Computed values

Within PBE0@PBE, the (11-20) surface of MgZnO2 (P3m1) (8.2 Å film) is found to have a calculated E_g^dir of 4.670 eV. As measured, MgZnO2 (alloy, P63mc) has a band gap of 4.5 eV (film).
Within HSE06@PBE, the (110) surface of rock-salt LiCl (Fm-3m) (16.1 Å film) is found to have a calculated E_g^dir of 6.401 eV. As measured, bulk LiCl (Fm-3m) has a band gap of 9.4 eV.
The (11-20) surface of In4AlN2Sb3 (R3m) (4.1 Å film) was studied in GGA-PBEsol, where its calculated E_g^dir equals 1.041 eV.
The (100) surface of Si3GeSn2 (Imm2) (6.2 Å film, hydrogen-capped) was studied in HSE06@PBE, where its calculated E_g^dir equals 1.674 eV.